Simulation summary

Q: What does DFT-r2SCAN give for ordered PdSe1.25S0.75 (R3)?
A: The volume is 19 Å³ per atom.

Task: estimate the DFT-PBE result for Nb3NaK2S9 (P3m1).
Answer: volume 24 Å³ per atom

Task: estimate the DFT-PBE result for Ti2ZrO (Cmmm).
Answer: volume 15 Å³ per atom

Q: What does MACE-MPA-0+D3(BJ) (machine-learned potential) give for As2S3 (P21/c)?
A: The volume is 23 Å³ per atom.
Experiment gives it a volume of 23.38 Å³/atom (diffraction).

Task: estimate the MACE-MPA-0 (machine-learned potential) result for wolframite-type TaScO4.
Answer: volume 12 Å³ per atom

Task: estimate the DFT-r2SCAN result for MoCaO4 (I41/a).
Answer: volume 13 Å³ per atom
Measurements on it find a volume of 12.99 Å³/atom (298 K, diffraction).

Task: estimate the r2SCAN+rVV10 result for alpha-SnO.
Answer: volume 17 Å³ per atom
Measurements on SnO (P4/nmm) find a volume of 17.48 Å³/atom (diffraction).

Task: estimate the DFT-PBEsol result for ordered Sn0.5Si0.5O2 (C2221).
Answer: volume 16 Å³ per atom

Task: estimate the PET-OMAD-S (machine-learned potential) result for Al2GaAs2Sb (Cm).
Answer: volume 25 Å³ per atom

Q: What does rigid-ion Morse (force field) give for CaMgO2 (R-3m)?
A: The volume is 12 Å³ per atom.

Task: estimate the PET-OMAD-S (machine-learned potential) result for NbW2Mo (Imm2).
Answer: volume 16 Å³ per atom

Q: What does PET-OMat-S (machine-learned potential) give for ordered HfSnTe0.5S1.5Se2 (P1)?
A: The volume is 34 Å³ per atom.

Task: estimate the DFT-r2SCAN result for NiCo3Fe8Mn4 (I4mm).
Answer: volume 12 Å³ per atom

Q: What does SevenNet-0 (machine-learned potential) give for rocksalt LaAs?
A: The volume is 30 Å³ per atom.
In the lab, it shows a volume of 28.72 Å³/atom (diffraction).

Task: estimate the DFT-PBEsol result for ordered Cd0.25Mg0.75O (Pm).
Answer: volume 13 Å³ per atom

Q: What does PBE+D3 give for zincblende BAs?
A: The volume is 14 Å³ per atom.
Measurements on BAs (F-43m) find a volume of 13.63 Å³/atom (diffraction).

Q: What does DFT-PBEsol give for GaVC2 (P63mc)?
A: The volume is 12 Å³ per atom.

Q: What does rev-vdW-DF2 give for W4Ta2C3N3 (Cm)?
A: The volume is 11 Å³ per atom.

Q: What does DFT-PBEsol give for KF (Fm-3m)?
A: The volume is 19 Å³ per atom.
Measurements on it find a volume of 19.11 Å³/atom (diffraction).

Q: What does DFT (LDA) give for α-TiNI (Pmmn)?
A: The volume is 20 Å³ per atom.
Experiment gives TiNI (Pmmn) a volume of 20.68 Å³/atom (diffraction).

Task: estimate the DFT-PBEsol result for CoRh (R-3m).
Answer: volume 12 Å³ per atom

Q: What does PBEsol+D3 give for CdMg5S6 (P31m)?
A: The volume is 23 Å³ per atom.

Task: estimate the DFT-PBE result for ordered Zr0.2Ti0.8N (Immm).
Answer: volume 10 Å³ per atom

Q: What does MACE-MPA-0 (machine-learned potential) give for ordered Ba1.5Sr0.5ZrSnO6 (I4mm)?
A: The volume is 15 Å³ per atom.

Task: estimate the SevenNet-l3i5 (machine-learned potential) result for MnCdTe2 (P312) (remark: not the ground state).
Answer: volume 27 Å³ per atom

Q: What does PET-MAD-S 1.6+D3(BJ) (machine-learned potential) give for Al5YN6 (P2/m)?
A: The volume is 9 Å³ per atom.

Task: estimate the DFT-PBEsol result for CuPt-ordered In0.5Al0.5P (R3m).
Answer: volume 23 Å³ per atom

Q: What does rigid-ion Morse (force field) give for ordered Mg0.5Zn0.5Si0.5Ge0.5O3 (R3)?
A: The volume is 9 Å³ per atom.

Q: What does DFT-PBE give for NiAs-type TiS?
A: The volume is 15 Å³ per atom.
In experiments on TiS (P63/mmc), the volume is 15.18 Å³/atom (diffraction).

Q: What does MACE-MPA-0 (machine-learned potential) give for CuLaOSe (P4/nmm)?
A: The volume is 18 Å³ per atom.
In experiments on it, the volume is 18.19 Å³/atom (diffraction).

Q: What does DFT-PBEsol give for CoFeB (Fmmm)?
A: The volume is 9 Å³ per atom.

Task: estimate the PET-MAD-S 1.6 (machine-learned potential) result for TiTaSiGe (Pmn21).
Answer: volume 16 Å³ per atom